r2SCAN gives PtAu₃In₂ [C2/m, no. 12] a density of electronic states g(E) within roughly 0.4 eV on either side of the Fermi level of 0.319 states/eV per atom.
PBEsol gives the neutral copper interstitial (Cuᵢ) in La₂BiFeO₆ [R3, no. 146] (30-atom simulation cell, with respect to the elemental phases) an energy of formation of 1.80 eV.
HSE06 gives Rb₃Te₂Se [P3, no. 143] a formation energy per atom of -0.98 eV atom⁻¹.
In the lab, undoped CuInTe2 (I-42d) shows a band gap of 1.06 eV. HSE06 gives an antimony-for-tellurium substitution (Sb_Te) in CuInTe₂ (copper indium telluride) [I-42d, no. 122] (substituted fraction x = 1/16) a calculated maximum gap around the Fermi energy of 0.800 eV and a calculated highest occupied to lowest unoccupied eigenvalue gap of 0.000 eV.